First-principles data

ordered Sn1.5Ge1.5N4 [No. 6], neutral Sn_Ge (site 3 of 3), cell size N_atoms = 28 / SCAN / theoretical widest DOS gap near the Fermi level EF 0.989 eV / theoretical energy of the lowest unoccupied state relative to the highest occupied state 0.989 eV
Bi2Sb2Se3Te3, sheet / HSE06@PBE / theoretical widest DOS gap near the Fermi level EF 0.768 eV / theoretical energy of the lowest unoccupied state relative to the highest occupied state 0.768 eV
GaAl5N6 [No. 8], neutral Ga_i, cell size N_atoms = 36 / PBE / theoretical widest DOS gap near the Fermi level EF 1.193 eV / theoretical energy of the lowest unoccupied state relative to the highest occupied state 0.000 eV
Al3PAs2 [No. 44] / HSE03 / theoretical widest DOS gap near the Fermi level EF 1.947 eV / theoretical energy of the lowest unoccupied state relative to the highest occupied state 1.947 eV
Sr3CaHF7 [Amm2] / PW91 / theoretical widest DOS gap near the Fermi level EF 5.031 eV / theoretical energy of the lowest unoccupied state relative to the highest occupied state 5.031 eV
SeS [P2] / r2SCAN+D3(BJ) / theoretical widest DOS gap near the Fermi level EF 1.137 eV / theoretical energy of the lowest unoccupied state relative to the highest occupied state 1.137 eV
GaAl2N3 [No. 156], Hg_Ga, 1/4 substitution / HSE03 / theoretical widest DOS gap near the Fermi level EF 1.975 eV / theoretical energy of the lowest unoccupied state relative to the highest occupied state 0.000 eV / net spin magnetisation per cell 1 μB / maximum spin magnetic moment on a single atom 0.243 μB [lab value: GaAl2N3 (alloy, P63mc): band gap = 4.87 eV (film, optical transmittance and reflectance)]
ordered AlP0.25As0.75 [No. 38], Sn_Al (next to 2 As and 2 P), 1/32 substitution / r2SCAN+D3(BJ) / theoretical widest DOS gap near the Fermi level EF 1.633 eV / theoretical energy of the lowest unoccupied state relative to the highest occupied state 0.000 eV
ordered Zr0.5Ti0.5O2 [No. 26], neutral V_Ti, cell size N_atoms = 24 / PBE0 (remark: doubtful: the moment doesn't fit the electron count, so bands are partly filled on this k-mesh) / theoretical widest DOS gap near the Fermi level EF 1.704 eV / theoretical energy of the lowest unoccupied state relative to the highest occupied state 0.000 eV / net spin magnetisation per cell 3 μB / maximum spin magnetic moment on a single atom 0.928 μB [lab value: undoped Zr0.5Ti0.5O2 (alloy, Pbcn): band gap = 3.65 eV (diffuse reflectance at room temperature)]
α-quartz silicon(IV) oxide [No. 154] / HSE06@PBE / theoretical widest DOS gap near the Fermi level EF 7.795 eV / theoretical energy of the lowest unoccupied state relative to the highest occupied state 7.795 eV [lab value: band gap = 9.0 eV (quartz, approximate)]
LiBaP [No. 157] / LDA / theoretical widest DOS gap near the Fermi level EF 0.657 eV / theoretical energy of the lowest unoccupied state relative to the highest occupied state 0.657 eV
Cs2LiGaF6 [No. 164] / PBE0 / theoretical widest DOS gap near the Fermi level EF 9.573 eV / theoretical energy of the lowest unoccupied state relative to the highest occupied state 9.573 eV
InGa3Se4 [P3m1], P substituting for Se (site 4 of 4), 1 in 16 / HSE06 / theoretical widest DOS gap near the Fermi level EF 0.980 eV / theoretical energy of the lowest unoccupied state relative to the highest occupied state 0.000 eV
ordered Hf0.5Zr0.5O2 [No. 11], neutral V_Hf, cell size N_atoms = 24 / PBE0@PBE / theoretical widest DOS gap near the Fermi level EF 3.385 eV / theoretical energy of the lowest unoccupied state relative to the highest occupied state 2.115 eV / net spin magnetisation per cell 4 μB / maximum spin magnetic moment on a single atom 0.412 μB
wurtzite GaN [P63mc], neutral N interstitial, 36-atom cell / LDA / theoretical widest DOS gap near the Fermi level EF 0.783 eV / theoretical energy of the lowest unoccupied state relative to the highest occupied state 0.000 eV [lab value: undoped GaN (2H, P63mc): band gap = 3.39 eV (300 K)]
wurtzite magnesium selenide, neutral V_Se, cell size N_atoms = 36 / HSE06 / theoretical widest DOS gap near the Fermi level EF 2.736 eV / theoretical energy of the lowest unoccupied state relative to the highest occupied state 2.736 eV [lab value: undoped MgSe (zinc blende, F-43m): band gap = 4.05 eV (300 K)]
ordered AlP0.5As0.5 [No. 160], Cd_Al (next to 4 As), 1/16 substitution / HSEsol / theoretical widest DOS gap near the Fermi level EF 1.414 eV / theoretical energy of the lowest unoccupied state relative to the highest occupied state 0.000 eV
ordered Ge0.9Si0.1 [No. 8], neutral Si_Ge (site 2 of 9), cell size N_atoms = 30 / HSE06 / theoretical widest DOS gap near the Fermi level EF 1.046 eV / theoretical energy of the lowest unoccupied state relative to the highest occupied state 1.046 eV
ordered Sn0.5Ge0.5O2 [No. 65], neutral Ge_Sn, cell size N_atoms = 24 / r2SCAN / theoretical widest DOS gap near the Fermi level EF 1.342 eV / theoretical energy of the lowest unoccupied state relative to the highest occupied state 1.342 eV
zinc-blende cadmium monoxide / HSE06 / theoretical widest DOS gap near the Fermi level EF 1.001 eV / theoretical energy of the lowest unoccupied state relative to the highest occupied state 1.001 eV [lab value: CdO (rock-salt, Fm-3m): band gap = 0.8 eV (298 K, indirect)]
MgPb2SSe2 [No. 164], neutral H_i, cell size N_atoms = 24 / PBE / theoretical widest DOS gap near the Fermi level EF 0.452 eV / theoretical energy of the lowest unoccupied state relative to the highest occupied state 0.000 eV
wurtzite aluminium nitride, Ga_Al, 1/18 substitution / r2SCAN / theoretical widest DOS gap near the Fermi level EF 4.675 eV / theoretical energy of the lowest unoccupied state relative to the highest occupied state 4.675 eV [lab value: undoped AlN (wurtzite, P63mc): band gap = 6.23 eV]
AgCu3O2 [No. 166], neutral Ag_Cu, cell size N_atoms = 24 / PBEsol / theoretical widest DOS gap near the Fermi level EF 0.684 eV / theoretical energy of the lowest unoccupied state relative to the highest occupied state 0.684 eV
WMoSeTe3 [P3m1], neutral Te vacancy (site 3 of 3), 24-atom cell / HSE06@PBE (remark: doubtful) / theoretical widest DOS gap near the Fermi level EF 0.595 eV